* Ba₂Pt₅Au₅ (space group Pmmm, no. 47), Sr replacing Ba (SrBa) (next to 6 Au and 12 Pt), on 1 of 4 sublattice sites: DFT-r2SCAN cell parameter a 4.489 Å, lattice parameter b 5.589 Å, lattice parameter c 9.776 Å, mean dopant–neighbour distance over the 18 closest atoms 3.438 Å, atomic volume change ΔΩ/Ω_0 -0.845 %
* Ba2LaFeO6 (space group Fm-3m), Sc substituting for La, 1 in 4: DFT-r2SCAN cell parameter a 8.306 Å, mean dopant–neighbour distance over the 6 closest atoms 2.168 Å, atomic volume change ΔΩ/Ω_0 -3.034 %
* In₂Al₃PAs₄ (space group R3m, no. 160), Mg replacing In (MgIn) (site 2 of 2), on 1 of 8 sublattice sites: DFT-r2SCAN cell parameter a 4.080 Å, lattice parameter c 50.72 Å, mean dopant–neighbour distance over the 4 closest atoms 2.539 Å, atomic volume change ΔΩ/Ω_0 -0.584 %
* MgSiO₃ ilmenite, Ir replacing Si (IrSi), on 1 of 14 sublattice sites: DFT-r2SCAN cell parameter a 4.769 Å, lattice parameter c 13.57 Å, mean dopant–neighbour distance over the 6 closest atoms 1.984 Å, atomic volume change ΔΩ/Ω_0 1.722 %
* KAuI₄O₁₂ (space group P1, no. 1): DFT-r2SCAN cell parameter a 5.745 Å, lattice parameter b 7.256 Å, lattice parameter c 8.152 Å
* KHg4Bi3 (space group P4/mmm): DFT-PBEsol cell parameter a 5.660 Å, lattice parameter c 7.845 Å, calculated density 9.702 g/cm^3, average nearest-neighbour interatomic distance 3.100 Å, mean Bi–neighbor distance (5 nearest neighbors) 3.056 Å
* MnNi₂Zn (space group I4/mmm, no. 139): DFT-PBEsol cell parameter a 3.739 Å, lattice parameter c 6.550 Å, calculated density 8.624 g/cm^3, average nearest-neighbour interatomic distance 2.485 Å, minimum atomic pair distance r_min 2.485 Å
* half-Heusler TiPtGe, Li replacing Pt (LiPt), on 1 of 8 sublattice sites: DFT-r2SCAN cell parameter a 5.927 Å, mean dopant–neighbour distance over the 8 closest atoms 2.509 Å, atomic volume change ΔΩ/Ω_0 -0.995 %
* NbCo₃Al₂ (space group P4/mmm, no. 123): DFT-r2SCAN cell parameter a 2.782 Å, lattice parameter c 9.401 Å, calculated density 7.387 g/cm^3, average nearest-neighbour interatomic distance 2.475 Å, minimum atomic pair distance r_min 2.431 Å
* EuMg₂Sb₂ (space group P-3m1, no. 164), As replacing Sb (AsSb), As doping level: 8.33%: DFT-PBEsol cell parameter a 4.644 Å, lattice parameter c 7.473 Å, mean dopant–neighbour distance over the 7 closest atoms 2.918 Å, atomic volume change ΔΩ/Ω_0 -1.468 %
* BaNiO3 (space group P63mc), P substituting for Ni, 25% P: DFT-PBEsol cell parameter a 5.584 Å, lattice parameter c 4.790 Å, mean dopant–neighbour distance over the 6 closest atoms 1.721 Å, atomic volume change ΔΩ/Ω_0 -0.153 %
* 4H-Ge, vanadium on a lattice site (site 2 of 2), on 1 of 32 sublattice sites: DFT-r2SCAN cell parameter a 4.006 Å, lattice parameter c 13.22 Å, mean dopant–neighbour distance over the 4 closest atoms 2.474 Å, atomic volume change ΔΩ/Ω_0 0.783 %
* Mg₂Rh₅B₄ (space group Fmmm, no. 69), N replacing B (NB), N doping level: 8.33%: DFT-r2SCAN cell parameter a 5.381 Å, lattice parameter b 9.390 Å, lattice parameter c 11.11 Å, mean dopant–neighbour distance over the 5 closest atoms 2.062 Å, atomic volume change ΔΩ/Ω_0 -0.400 %
* IrGe₄ (space group P3₁21, no. 152), Mn replacing Ge (MnGe) (site 1 of 3), on 1 of 24 sublattice sites: DFT-r2SCAN cell parameter a 6.217 Å, lattice parameter c 7.810 Å, mean dopant–neighbour distance over the 9 closest atoms 2.755 Å, atomic volume change ΔΩ/Ω_0 -0.248 %
* Ti₅Co₄Pd (space group P4/mmm, no. 123): DFT-PBEsol cell parameter a 2.904 Å, lattice parameter c 15.65 Å
* Pb₅STe₄ (space group C2/m, no. 12): DFT-r2SCAN cell parameter a 7.865 Å, lattice parameter b 4.541 Å, lattice parameter c 18.70 Å
* cubic ZrAl₃, Hf replacing Zr (HfZr), on 1 of 8 sublattice sites: DFT-r2SCAN cell parameter a 4.080 Å, mean dopant–neighbour distance over the 12 closest atoms 2.876 Å, atomic volume change ΔΩ/Ω_0 -0.230 %
* Cs₂CaCd₂Te₄ (space group P-1, no. 2): DFT-r2SCAN cell parameter a 4.655 Å, lattice parameter b 9.013 Å, lattice parameter c 9.069 Å
* MgPtAgGa (space group F-43m, no. 216): DFT-r2SCAN cell parameter a 6.323 Å, calculated density 10.43 g/cm^3, average nearest-neighbour interatomic distance 2.738 Å, minimum atomic pair distance r_min 2.738 Å
* TiMoSiC3 (space group P3m1), B substituting for C (site 1 of 6), 1 in 18: DFT-r2SCAN cell parameter a 3.267 Å, lattice parameter c 15.84 Å, mean dopant–neighbour distance over the 4 closest atoms 2.043 Å, atomic volume change ΔΩ/Ω_0 0.848 %
* tetragonal SrTiO₃ (space group I4/mcm, no. 140), N replacing O (NO) (6-fold site), on 1 of 24 sublattice sites: DFT-r2SCAN cell parameter a 5.523 Å, lattice parameter c 7.859 Å, mean dopant–neighbour distance over the 2 closest atoms 1.957 Å, atomic volume change ΔΩ/Ω_0 0.590 %
* beta-InSe: r²SCAN+D3(BJ) cell parameter a 4.021 Å, lattice parameter c 16.95 Å; vs measured: a = 4, c = 16.62 Å (β, exfoliated flakes, X-ray diffraction)
* TiPd₂Zn₃ (space group P4mm, no. 99), Ag replacing Zn (AgZn) (next to 5 Pd, 1 Ti and 8 Zn), on 1 of 12 sublattice sites: DFT-PBEsol cell parameter a 3.182 Å, lattice parameter c 8.533 Å, mean dopant–neighbour distance over the 14 closest atoms 2.871 Å, atomic volume change ΔΩ/Ω_0 1.087 %
* La₃HfSb₅ (space group P6₃/mcm, no. 193): DFT-r2SCAN cell parameter a 9.663 Å, lattice parameter c 6.411 Å; vs measured: a = 9.577 Å (295 K, powder X-ray diffraction)